Q: What does DFT (PBE) give for neutral interstitial copper (Cu(i)) in ordered Ge0.5Si0.5O2 (No. 82) (under -2% of biaxial strain in the (001) plane, 30-atom cell)?
A: The theoretical max. energy gap near EF is 0.989 eV and the theoretical HOMO-LUMO gap is 0.000 eV.

Task: estimate the DFT (PBE) result for silicon-site gallium (GaSi) (site 2 of 4) in NbSiC2 (No. 156) (25% Ga) (remark: doubtful: the average over energy may be far from the value at the Fermi level itself, and can even change the other way).
Answer: electronic density of states near the Fermi level (within about 0.4 eV) 0.240 states/eV per atom

Q: What does r2SCAN meta-GGA give for selenium-site antimony (SbSe) (site 1 of 2) in ordered CdS0.6Se0.4 (No. 160) (12.5% Sb)?
A: The a-axis length is 4.224 Å, the unit-cell edge length c is 52.39 Å, the ⟨d⟩ from the doped site to its 4 NNs is 2.751 Å and the relative change in volume per atom is 0.955 %.

Task: estimate the DFT (PBEsol) result for neutral antisite platinum on the magnesium sublattice (PtMg) in MgPtO2 (No. 166) (28-atom cell).
Answer: electronic density of states near the Fermi level (within about 0.4 eV) 0.634 states/eV per atom

Q: What does DFT (PBEsol) give for a (001) slab of rutile HfO2 (6.4 Å film)?
A: The EA is 2.32 eV.
In experiments on HfO2 (phase not stated), the electron affinity is 2.7 eV.

Q: What does PET-MAD-S 1.6 (machine-learned potential) give for the (11-20) surface of ZrTaNb2N4 (P3m1) (6.0 Å film)?
A: The E_surf is 2.60 J m⁻².

Q: What does SevenNet-0 (machine-learned potential) give for a (110) slab of orthorhombic tridymite (SiO2) (No. 20) (8.8 Å film)?
A: The E_surf is 1.46 J m⁻².
When SiO2 (amorphous) is measured, the mean surface energy is 0.259 J/m² (296 K, surface enthalpy, dried precipitated silica gel, heat of solution calorimetry).

Q: What does revPBE give for a neutral Si interstitial in diamond cubic Si (Fd-3m) (54-atom cell, from the pure elements) (remark: doubtful: it includes the strain energy of another functional's geometry)?
A: The E_form is 3.67 eV.

Task: estimate the vdW-DF2 result for a neutral hafnium-site vacancy (VHf) in a sheet of HfZrPtS6 (36-atom cell, from the pure elements) (remark: doubtful: it includes the strain energy of another functional's geometry).
Answer: E_form 7.65 eV

Task: estimate the DFT (PBE) result for a (001) slab of B1 ScSb (11.8 Å film).
Answer: vacuum work function 4.28 eV

Q: What does PBEsol+U give for oxygen-site phosphorus (PO) (next to 3 Mg and 1 Zn) in ordered Mg0.5Zn0.5O (No. 156) (1 in 18)?
A: The net spin magnetisation per cell is 0.999 μB and the largest local spin magnetic moment μ_spin is 0.318 μB.

Task: estimate the DFT (PBE) result for ordered K2AgAs0.5P0.5 (No. 38).
Answer: conduction-band effective mass 0.38 mₑ

Task: estimate the DFT (PBEsol) result for a two-dimensional (2D) nanosheet of Pb4SO3 (remark: doubtful).
Answer: directionally averaged hole effective mass (harmonic mean) 0.512 mₑ

Task: estimate the DFT-LDA result for neutral interstitial hydrogen (H(i)) in WC-type TaC (No. 187) (36-atom cell).
Answer: greatest distance moved by any host atom 0.045 Å

Task: estimate the DFT (PBEsol) result for Hf3Si3N8 (No. 6).
Answer: conduction-band effective mass 0.68 mₑ

Task: estimate the LAK result for ordered Hf0.5Zr0.5O2 (No. 59) (remark: doubtful: it includes the strain energy of another functional's geometry).
Answer: ΔHf -3.84 eV/atom

Task: estimate the PW91+U result for neutral antisite titanium on the tungsten sublattice (TiW) in WTiO4 (No. 30) (24-atom cell).
Answer: electronic density of states near the Fermi level (within about 0.4 eV) 0.442 states/eV per atom

Q: What does DFT-LDA give for a (100) slab of monoclinic CoGe (11.4 Å film)?
A: The electronic density of states near the Fermi level (within about 0.2 eV) is 0.716 states/eV per atom.

Task: estimate the r²SCAN+D3(BJ) result for nitrogen-site carbon (CN) (site 1 of 8) in ordered Ge0.5Si2.5N4 (No. 6) (1 in 24).
Answer: net spin magnetisation per cell 1 μB and largest local spin magnetic moment μ_spin 0.389 μB

Q: What does DFT-LDA give for hcp Li?
A: The ρ0λ along c is 9.416 10⁻¹⁶ Ω m².

Q: What does DFT (PBE) give for a (11-20) slab of InAl2BSb4 (No. 160) (4.2 Å film)?
A: The EA is 3.71 eV.

Task: estimate the optB88-vdW result for a film with its surfaces parallel to the (001) planes of FeCo2 (about 8 Å thick ({0001} on the underlying hexagonal axes)).
Answer: electronic density of states near the Fermi level (within about 0.2 eV) 1.044 states/eV per atom, spin polarization ratio near the Fermi energy -56.24 % and largest local spin magnetic moment μ_spin 2.757 μB

Task: estimate the DFT (PBEsol) result for a (100) slab of Ga3PBi2 (No. 44) (6.4 Å film).
Answer: vacuum work function 4.55 eV

Task: estimate the DFT (PBEsol) result for the (100) surface of LaCuAl3 (I4mm) (8.5 Å film).
Answer: E_surf 1.45 J m⁻²

Q: What does DFT (PBE) give for ordered Ta0.25Nb0.75NO (No. 8)?
A: The theoretical bandgap energy is 1.73 eV.

Q: What does DFT (PBE) give for a (001) slab of C54 TiGe2 (No. 70) (11.0 Å film)?
A: The nearest-neighbor distance averaged over all atoms is 2.641 Å, the vertical distance between the film's topmost and bottommost nuclei is 9.109 Å and the shortest interatomic contact is 2.582 Å.

Task: estimate the SCAN result for a neutral silicon-site vacancy (VSi) in ordered Sn0.5Si0.5O2 (No. 20) (24-atom cell).
Answer: net spin magnetisation per cell 4 μB and largest local spin magnetic moment μ_spin 0.935 μB

Q: What does r2SCAN meta-GGA give for a two-dimensional (2D) nanosheet of ordered GaTe0.5Se0.5 (No. 8) (1 layer)?
A: The theoretical bandgap energy is 1.84 eV.
In experiments on GaTe0.5Se0.5 (alloy, monoclinic, C2/m), the band gap is 1.8 eV (nanostructure, photoluminescence).

Task: estimate the PET-OMat-S (machine-learned potential) result for W2MoSi6 (No. 71) (remark: without LO-TO splitting).
Answer: highest phonon wavenumber at q = 0 (without LO–TO splitting) 447 cm^-1

Q: What does r2SCAN meta-GGA give for a two-dimensional (2D) nanosheet of hexagonal GaS (1 layer)?
A: The EA is 3.69 eV.

Task: estimate the WC result for SnSi2Ge3C6 (No. 8) (remark: doubtful: it includes the strain energy of another functional's geometry).
Answer: ΔHf 0.27 eV/atom

Q: What does DFT (PBE) give for a (111) slab of Ir2P (No. 225) (19.4 Å film)?
A: The electronic density of states near the Fermi level (within about 0.2 eV) is 0.377 states/eV per atom.